DFT results

Within r2SCAN, Pt₃Zn₃Sn₂ [Pmm2, no. 25] (+1% strain applied along the [100] axis) is found to have a lattice parameter along the a axis of 4.856 Å, a b-axis length of 5.931 Å, a c lattice constant of 4.640 Å, a calculated density of 12.66 g/cm³, an average nearest-neighbor distance of 2.648 Å and a distance from tin to the closest atom in its first coordination shell of 2.710 Å.

Within r2SCAN, KCdSb [P4/nmm, no. 129] (-2% (001) biaxial strain) is found to have an E_strained − E_unstrained of 5.130 meV per atom and a direction-averaged in-plane stress σip (positive for tension) of -1.229 GPa.

MgPt [R-3m, no. 166] was studied in PBE, where its density of states within about 0.2 eV of the Fermi energy equals 0.481 states/eV per atom, its average vF equals 7.663 10⁵ m/s and its energy per atom referenced to the P213 structure equals 124.6 meV per atom.

MgSiAs₂ (magnesium silicon arsenide) [Pna2₁, no. 33] was studied in LDA, where its cell volume per atom equals 23 Å^3/atom.

Within PBEsol, Ba₂TiSnO₆ [P4/mmm, no. 123] (pressurized to 10 GPa) is found to have a cell volume per atom of 13 Å^3/atom.

A sheet of Cr3CoS4Br4 (+1.2% uniaxial strain along a shortest lattice vector) was studied in PBE, where its largest atomic spin magnetic moment equals 2.859 Bohr magnetons, its E_strained − E_unstrained equals 1.228 meV per atom and its 2D uniaxial stress σ (positive in tension) equals 1.179 N/m.

Within rVV10, WPtSe4 [P3m1] is found to have an E_form of -0.2 eV/atom.

ordered VS₀.₇₅Se₀.₇₅Te₀.₅ [Pm, no. 6] was studied in LAK, where its net spin moment equals 0.3 μB per atom.

Within r2SCAN, Ga₆AlSb₇ [Imm2, no. 44] (pressurized to 3 GPa) is found to have a lattice parameter along the a axis of 4.277 Å, a b-axis length of 29.90 Å, a c lattice constant of 6.033 Å, a calculated density of 5.585 g/cm³, an average nearest-neighbor distance of 2.613 Å and a distance from aluminum to the closest atom in its first coordination shell of 2.625 Å.

Within PBE, HfSiW2O10 [Pmm2] (remark: doubtful) is found to have a density of states within about 0.4 eV of the Fermi energy of 0.079 states/eV per atom.

Within EAM (force field), B2 TiFe is found to have a cell volume per atom of 14 Å^3/atom. Experimentally, it has a volume of 13.18 Å³/atom (diffraction).

Within PBE, TaWC₂ [P4/mmm, no. 123] (+1.2% (001) biaxial strain) is found to have a cell volume per atom of 11 Å^3/atom.

Within PET-MAD-S 1.6 (machine-learned potential), ordered Hg₀.₂₅Zn₀.₇₅S₀.₅Te₀.₅ [P3m1, no. 156] (remark: without LO-TO splitting) is found to have a highest-frequency Γ mode without LO–TO splitting of 317 cm-1.

ordered Ga₀.₅Al₀.₅As₀.₅Sb₀.₅ [R3m, no. 160] ([1-100]–[11-20] shear strain: +4.5%) was studied in SevenNet-l3i5+D3(BJ) (machine-learned potential), where its min. optical phonon freq. at Γ (imag. as negative) equals 57.78 cm-1.

Within PBEsol, Al2ZrO5 [Cmcm] is found to have a reciprocal of the direction-averaged inverse hole effective mass of 1.127 m₀.

Si₄GeC₃ [P-43m, no. 215] was studied in LAK, where its calculated band-gap energy equals 0.0 eV.

Within HSE06@PBE, HfSn₃O₈ [C2/m, no. 12] (+1.6% (001) biaxial strain) is found to have a calculated lowest direct bandgap of 3.551 eV.

ordered W₀.₅Mo₀.₅Te₂ [P-6m2, no. 187] (pressurized to 2 GPa) was studied in rev-vdW-DF2, where its calculated band-gap energy equals 0.6 eV.

A sheet of GeSb2STe3 (+1.5% uniaxial strain in its plane, at right angles to a shortest lattice vector) was studied in PBEsol, where its calculated lowest direct bandgap equals 0.452 eV.

Within PBEsol, Pd₅GaAs [P4/mmm, no. 123] (-0.5% strain applied along the [110] axis) is found to have a lattice parameter along the a axis of 3.924 Å, a c lattice constant of 6.853 Å, a calculated density of 10.65 g/cm³, an average nearest-neighbor distance of 2.554 Å, a distance from gallium to the closest atom in its first coordination shell of 2.739 Å and a first-shell Ga bond distance (max.) of 2.783 Å. Experiment gives unstrained Pd5GaAs (tetragonal, P4/mmm) a = 3.949, c = 6.876 Å.

Within PBE+D3, ThCr2Si2-type BaCu₂S₂ (-1% strain applied along the [100] axis) (remark: without LO-TO splitting) is found to have a highest-frequency Γ mode without LO–TO splitting of 292 cm-1.

Within SevenNet-l3i5 (machine-learned potential), Ag₃Ni₂In [P-6m2, no. 187] (+2% (0001) biaxial strain) is found to have an E_strained − E_unstrained of 5.104 meV per atom and a direction-averaged in-plane stress σip (positive for tension) of 2.344 GPa.

ordered Ga₀.₂₅Al₀.₇₅N [Cm, no. 8] was studied in HSE03, where its calculated lowest direct bandgap equals 4.664 eV. As measured, Ga0.25Al0.75N (alloy, wurtzite, P63mc) has a band gap of 5.25 eV (film, 300 K, deep-UV photoluminescence).

Within PBEsol+D3(BJ), Mg₂ZnO₃ [P-3m1, no. 164] (-1% strain applied along the [0001] axis) is found to have a calculated lowest direct bandgap of 3.386 eV.

Within PBE+D3(BJ), HfVPtTe₆ [P3m1, no. 156] is found to have a density of states within about 0.2 eV of the Fermi energy of 0.507 states/eV per atom, a spin polarisation near the Fermi level of 51.54 % and a largest atomic spin magnetic moment of 1.654 Bohr magnetons.

RuCu₃ [P4/mmm, no. 123] ([110]–[001] shear strain: +3%) was studied in PBE, where its density of states within about 0.2 eV of the Fermi energy equals 0.800 states/eV per atom and its average vF equals 4.219 10⁵ m/s.

Within PBEsol, AlInGa₄As₆ [Cm, no. 8] (+3.6% (001) biaxial strain) (remark: without LO-TO splitting) is found to have a highest-frequency Γ mode without LO–TO splitting of 336 cm-1.

Within PBEsol, Ti₃ScN [Pm-3m, no. 221] (pressurized to 1.5 GPa) is found to have a density of states within about 0.2 eV of the Fermi energy of 1.103 states/eV per atom.

Within PBEsol, Ga3PAs2 [P3m1] (-3% uniaxial strain along [1-100], other dimensions held) is found to have an average nearest-neighbor distance of 2.373 Å, a distance from gallium to the closest atom in its first coordination shell of 2.352 Å and a first-shell Ga bond distance (max.) of 2.444 Å.

Ga4Al3P7 [R3m] (+2% biaxial strain in the (0001) plane, other dimensions held) was studied in GFN1-xTB (tight binding), where its E_strained − E_unstrained equals 8.898 meV per atom and its direction-averaged in-plane stress σip (positive for tension) equals 3.086 GPa.

Within GFN1-xTB (tight binding), Ga2O3 [R-3] (-1.2% uniaxial strain along [0001]) is found to have a cell volume per atom of 11 Å^3/atom. Experiment gives unstrained Ga2O3 (C2/m) a volume of 10.44 Å³/atom (273 K, diffraction).

SrAl₂HfO₆ [R32, no. 155] (pressurized to 4 GPa) was studied in r2SCAN (remark: doubtful), where its reciprocal of the direction-averaged inverse hole effective mass equals 1.798 m₀.